Task: estimate the optPBE-vdW result for SrAu2Sn2 in I4/mmm.
Answer: minimum optical phonon frequency ω_min at the Γ point (imaginary modes negative) 22.54 cm-1

Task: estimate the DFT-PBEsol result for Mn2Hg2SeTe3 in P3m1, no. 156 (remark: not the ground state).
Answer: speed of sound (shear waves, polycrystal) 1.317 km s⁻¹ and elastic-constant Debye temperature T_D 141.0 K

Q: What does MACE-MPA-0 (machine-learned potential) give for Ba2Au3 in R-3m, no. 166?
A: The C44 is 16.32 GPa, the Poisson's ratio (Voigt–Reuss–Hill average) is 0.318, the longitudinal wave speed c_L in a polycrystal is 2.392 km s⁻¹, the speed of sound (shear waves, polycrystal) is 1.236 km s⁻¹ and the elastic-constant Debye temperature T_D is 127.8 K.

Q: What does DFT-r2SCAN give for β1-Cu3Al ((111) biaxial strain, ε = -1%) (remark: without LO-TO splitting)?
A: The top zone-centre optical mode is 315 cm-1.

Q: What does DFT-PBEsol give for Ca3PbF8 in Pm-3m, no. 221?
A: The static dielectric constant κ is 11.1.

Task: estimate the SevenNet-l3i5 (machine-learned potential) result for Cu2PSe4 in I-42m (remark: without LO-TO splitting).
Answer: top zone-centre optical mode 368 cm-1

Measurements on unstrained InTaO4 (P2/c) find a highest zone-centre phonon of 829 cm⁻¹ (powder, Raman scattering).
Q: What does DFT-PBEsol give for wolframite indium tantalate (shear strain of +6.75% between the [100] and [010] directions) (remark: without LO-TO splitting)?
A: The top zone-centre optical mode is 810 cm-1.

Q: What does vdW-DF3-opt1 give for Hf2CAl in R3m, no. 160?
A: The calculated band gap E_g is 0.00 eV.

Q: What does vdW-DF3-opt2 give for Ti2Pt2Ni2InAl in P-4m2, no. 115?
A: The volume per atom is 14.7 Å³/atom.

Q: What does DFT-r2SCAN give for InAl3N4 in Pm, no. 6 ((010) biaxial strain, ε = -2%)?
A: The volume per atom is 11.3 Å³/atom.

Q: What does DFT-r2SCAN give for TiCu3 in Pm-3m?
A: The volume per atom is 13.1 Å³/atom.

Q: What does DFT-HSE06 give for BaCa2SeO6 in R-3, no. 148 ((0001) biaxial strain, ε = -2%)?
A: The volume per atom is 13.8 Å³/atom.

Q: What does PBEsol+DMFT give for T′-La2PdO4 in I4/mmm, no. 139 (cell parameters taken from La2CuO4)?
A: The highest long-lived on-site d-electron moment in the paramagnetic (PM) phase is 0.035 μ_B and the max. d-shell μ_inst is 0.843 μ_B.

Experimentally, CuSbS2 (Pnma) has a volume of 20.69 Å³/atom (diffraction).
Task: estimate the DFT-r2SCAN result for chalcostibite copper antimony disulfide.
Answer: volume per atom 21.0 Å³/atom

Task: estimate the DFT-r2SCAN result for RuCoNiAl3 in P4mm, no. 99 ((001) biaxial strain, ε = +2%).
Answer: strain along the (001) plane normal -1.320 %

Task: estimate the DFT-PBEsol result for Ga5AlN6 in C222, no. 21 (remark: without LO-TO splitting).
Answer: top zone-centre optical mode 719 cm-1

Q: What does DFT-HSE06 give for YCoBN in P4/nmm, no. 129?
A: The bulk modulus K is 212 GPa.

Task: estimate the DFT-r2SCAN result for TaVNi6 in Cmmm (+3% uniaxial strain along [100], other dimensions held).
Answer: electronic density of states near the Fermi level (within about 0.2 eV) 0.537 states/eV per atom, E(ε) − E(0) 12.34 meV atom⁻¹ and σ_uniaxial (tensile > 0) 11.03 GPa

Q: What does PET-OMat-S (machine-learned potential) give for high-pressure clinoenstatite (magnesium metasilicate) ((001) biaxial strain, ε = -2.25%)?
A: The minimum optical phonon frequency ω_min at the Γ point (imaginary modes negative) is 163.8 cm-1.

Q: What does DFT-HSE06 give for La2Y2O in P4/mmm, no. 123?
A: The E_form is -1.17 eV per atom.

Task: estimate the DFT-PBEsol result for scandium niobate (ScNbO4) in Cmc21, no. 36 ((001) biaxial strain, ε = +2.4%).
Answer: volume per atom 13.0 Å³/atom

Task: estimate the PBEsol+DMFT result for MoGaOI4 in C2.
Answer: calculated band gap E_g 0.00 eV

Task: estimate the DFT-PBEsol result for AgIn in P63/mmc, no. 194.
Answer: electronic density of states near the Fermi level (within about 0.2 eV) 0.421 states/eV per atom, average Fermi velocity 10.50 10⁵ m/s, intraband plasma frequency ω_p (isotropic average) 8.142 eV, unscreened plasma energy in the basal plane 8.430 eV, c-axis Drude plasma frequency 7.534 eV and bulk resistivity × MFP, directional mean 8.853 10⁻¹⁶ Ω m²

Task: estimate the DFT-HSE06 result for Sc2TiGa in P4/mmm, no. 123.
Answer: E_form -0.28 eV per atom

Task: estimate the PBE0-1/3 result for Mg2HgZnTe4 in R3m, no. 160.
Answer: calculated band gap E_g 2.50 eV

Q: What does PET-MAD-S 1.6 (machine-learned potential) give for Ca2La2IrRu3Sn4 in Fmm2, no. 42?
A: The speed of sound (shear waves, polycrystal) is 1.971 km s⁻¹ and the elastic-constant Debye temperature T_D is 225.7 K.

Q: What does PET-OMat-S (machine-learned potential) give for Ta3CuAl2 in P2/m, no. 10?
A: The Voigt–Reuss–Hill shear modulus is 52.32 GPa, the E_VRH is 141.3 GPa, the Poisson's ratio (Voigt–Reuss–Hill average) is 0.351, the longitudinal wave speed c_L in a polycrystal is 4.497 km s⁻¹, the speed of sound (shear waves, polycrystal) is 2.156 km s⁻¹ and the elastic-constant Debye temperature T_D is 285.1 K.

Task: estimate the PET-OMat-S (machine-learned potential) result for TiVCo2As2 in P-4m2, no. 115.
Answer: volume per atom 14.4 Å³/atom

Q: What does DFT-r2SCAN give for PtNi in R-3m, no. 166?
A: The volume per atom is 13.4 Å³/atom.

Task: estimate the DFT-PBEsol result for Ac2PH2Br in P-3m1.
Answer: static dielectric constant κ 15.8

As measured, unstrained Ni3Sn (P63/mmc) has a volume of 12.89 Å³/atom (diffraction).
Q: What does r2SCAN+SOC give for Ni3Sn in P63/mmc (-2.4% uniaxial strain along [1-100])?
A: The volume per atom is 12.4 Å³/atom.

As measured, unstrained Mn2AlB2 (Cmmm) has an ordered moment of 0.71 μB (for Mn, 1.6 K, neutron powder diffraction).
Q: What does DFT-HSE06 give for manganese aluminum boride MAB phase (+1% [100] uniaxial strain)?
A: The electronic density of states near the Fermi level (within about 0.2 eV) is 0.102 states/eV per atom, the spin polarization around the Fermi energy is 97.93 %, the highest spin magnetic moment among all atomic sites is 0.625 μ_B, the E(ε) − E(0) is 1.254 meV atom⁻¹ and the σ_uniaxial (tensile > 0) is 4.537 GPa.